First-principles data

formula  space group  case  method  remark  result  lab value
BaTiS3  P63/mmc  -  GGA-PBEsol  -  unit cell dimension a 6.636 Å; unit-cell edge length c 5.722 Å; calculated density 4.282 g/cm^3; average distance from each atom to its closest neighbor 2.591 Å  a = 6.73, c = 5.829 Å (BaNiO3 type, hexagonal axes, may be orthorhombic)
SrTi2SnO6  P4/mmm  -  r²SCAN  -  unit cell dimension a 3.916 Å; unit-cell edge length c 7.839 Å; calculated density 5.499 g/cm^3; average distance from each atom to its closest neighbor 2.119 Å; shortest bond length from Sn to its first coordination sphere 2.769 Å; maximum first-shell bond length around tin 2.787 Å  -
SmPrV4Ge4  P4/mmm  -  GGA-PBE  -  unit cell dimension a 3.952 Å; unit-cell edge length c 11.73 Å  -
In2BrI  Cm  -2% biaxial strain in the (001) plane  LDA  -  unit cell dimension a 14.81 Å; b 4.455 Å; unit-cell edge length c 12.97 Å; calculated density 5.960 g/cm^3; average distance from each atom to its closest neighbor 3.056 Å; shortest bond length from Br to its first coordination sphere 2.987 Å  -
YAlO3  Pnma  +2% uniaxial strain along [001]  GGA-PBEsol  -  unit cell dimension a 5.297 Å; b 7.323 Å; unit-cell edge length c 5.266 Å; calculated density 5.329 g/cm^3; average distance from each atom to its closest neighbor 1.977 Å; shortest bond length from Y to its first coordination sphere 2.257 Å  YAlO3 (perovskite, Pnma): a = 3.68 Å (pseudocubic one-formula cell, on the paper's own axes); unstrained YAlO3 (orthorhombic perovskite, Pnma): density = 5.35 g/cm³
PtPd2NiSi4  P4mm  -  GGA-PBEsol  -  unit cell dimension a 3.311 Å; unit-cell edge length c 9.820 Å; calculated density 8.929 g/cm^3; average distance from each atom to its closest neighbor 2.397 Å; shortest bond length from Pd to its first coordination sphere 2.429 Å; maximum first-shell bond length around palladium 2.875 Å  -
MoSeTe  P-6m2  +2% biaxial strain in the (0001) plane  rev-vdW-DF2  -  unit cell dimension a 3.484 Å; unit-cell edge length c 13.41 Å; calculated density 7.130 g/cm^3; average distance from each atom to its closest neighbor 2.652 Å; shortest bond length from Te to its first coordination sphere 2.722 Å; maximum first-shell bond length around tellurium 2.722 Å  -
Ga5Al3Se6S2  P3m1  +2% biaxial strain in the (0001) plane  PBE+D3(BJ)  -  unit cell dimension a 3.792 Å; unit-cell edge length c 31.49 Å; calculated density 4.096 g/cm^3; average distance from each atom to its closest neighbor 2.455 Å; shortest bond length from Al to its first coordination sphere 2.466 Å; maximum first-shell bond length around aluminum 2.560 Å  -
W2Mo  Fmmm  -  GGA-PBEsol  -  unit cell dimension a 3.148 Å; b 4.451 Å; unit-cell edge length c 13.37 Å; calculated density 16.44 g/cm^3; average distance from each atom to its closest neighbor 2.725 Å  -
AgCuBr2  P3m1  +0.5% biaxial strain in the (0001) plane  GGA-PBE  -  unit cell dimension a 4.194 Å; unit-cell edge length c 7.119 Å; calculated density 5.071 g/cm^3; average distance from each atom to its closest neighbor 2.537 Å; shortest bond length from Cu to its first coordination sphere 2.468 Å; maximum first-shell bond length around copper 2.528 Å  -
Zn5Sn  R32  -  GGA-PBE  -  unit cell dimension a 4.623 Å; unit-cell edge length c 18.14 Å; calculated density 6.613 g/cm^3; average distance from each atom to its closest neighbor 2.681 Å  -
NiPb3P4  I-42m  -  GGA-PBE  -  unit cell dimension a 5.925 Å; unit-cell edge length c 11.91 Å; calculated density 6.387 g/cm^3; average distance from each atom to its closest neighbor 2.387 Å; shortest bond length from Pb to its first coordination sphere 2.713 Å; maximum first-shell bond length around lead 2.741 Å  -
Nb3VC3Si  P3m1  -1% uniaxial strain along [1-100]  r²SCAN  -  unit cell dimension a 3.113 Å; unit-cell edge length c 22.63 Å; calculated density 6.845 g/cm^3; average distance from each atom to its closest neighbor 2.215 Å; shortest bond length from C to its first coordination sphere 2.040 Å; maximum first-shell bond length around carbon 2.250 Å  -
NaLiTa2O6  R32  +4.5% uniaxial strain along [1-100]  GGA-PBE  -  unit cell dimension a 5.582 Å; unit-cell edge length c 13.57 Å; calculated density 6.790 g/cm^3; average distance from each atom to its closest neighbor 2.020 Å; shortest bond length from O to its first coordination sphere 1.953 Å; maximum first-shell bond length around oxygen 2.372 Å  -
TiMoGe2Si2  F222  -  r²SCAN  -  unit cell dimension a 4.793 Å; b 8.511 Å; unit-cell edge length c 8.590 Å; calculated density 6.544 g/cm^3; average distance from each atom to its closest neighbor 2.539 Å  -
B1 BaSe  -  at 1 GPa  r²SCAN  -  unit cell dimension a 6.618 Å; calculated density 4.957 g/cm^3; average distance from each atom to its closest neighbor 3.309 Å; shortest bond length from Ba to its first coordination sphere 3.309 Å; maximum first-shell bond length around barium 3.309 Å; relative volume variation -2.430 %  BaSe (Fm-3m) at ambient pressure: a = 6.59 Å (powder, X-ray diffraction); BaSe (cubic, Fm-3m) at ambient pressure: density = 5.02 g/cm³ (298 K)
NiVAsO6  Cc  -  GGA-PBEsol  -  unit cell dimension a 9.910 Å; b 8.844 Å; unit-cell edge length c 5.466 Å; calculated density 4.136 g/cm^3; average distance from each atom to its closest neighbor 1.719 Å; ∠(a, c) of the conventional cell 109.9 degrees  -
KLaSn2O6  P4/mmm  started as P4/mmm  r²SCAN  -  unit cell dimension a 4.050 Å; unit-cell edge length c 8.157 Å; calculated density 6.347 g/cm^3; average distance from each atom to its closest neighbor 2.183 Å; smallest separation between any tin atom and another atom 2.003 Å  -
α-BeCl2  Ibam  -  r2SCAN+D3(BJ)  doubtful  unit cell dimension a 5.144 Å  a = 5.285, b = 9.807, c = 5.227 Å (diffraction, on the paper's own axes)
Pd3Ni3GeSi2  P-6  +0.5% biaxial strain in the (0001) plane  GGA-PBE  -  unit cell dimension a 6.253 Å; unit-cell edge length c 3.500 Å; calculated density 8.747 g/cm^3; average distance from each atom to its closest neighbor 2.403 Å; shortest bond length from Si to its first coordination sphere 2.348 Å; maximum first-shell bond length around silicon 2.524 Å  -
Zn3InAlO6  R3m  -  GGA-PBE  -  unit cell dimension a 3.295 Å; unit-cell edge length c 41.89 Å; calculated density 5.489 g/cm^3; average distance from each atom to its closest neighbor 1.977 Å; shortest bond length from In to its first coordination sphere 2.205 Å; maximum first-shell bond length around indium 2.207 Å  -
PdNi3GeSi  Pmma  at 6 GPa  GGA-PBE  -  unit cell dimension a 4.955 Å; b 3.674 Å; unit-cell edge length c 8.048 Å; calculated density 8.688 g/cm^3; average distance from each atom to its closest neighbor 2.369 Å; shortest bond length from Pd to its first coordination sphere 2.410 Å  -
Nb2CN  R-3m  -0.75% biaxial strain in the (10-10) plane  GGA-PBEsol  -  unit cell dimension a 3.135 Å; unit-cell edge length c 15.22 Å; calculated density 8.201 g/cm^3; average distance from each atom to its closest neighbor 2.179 Å; shortest bond length from N to its first coordination sphere 2.252 Å; maximum first-shell bond length around nitrogen 2.263 Å  -
Mo3Ag  P2/m  -1.5% uniaxial strain along [100]  LDA  -  unit cell dimension a 5.207 Å; b 4.397 Å; unit-cell edge length c 5.474 Å; calculated density 10.79 g/cm^3; average distance from each atom to its closest neighbor 2.586 Å; shortest bond length from Mo to its first coordination sphere 2.492 Å  -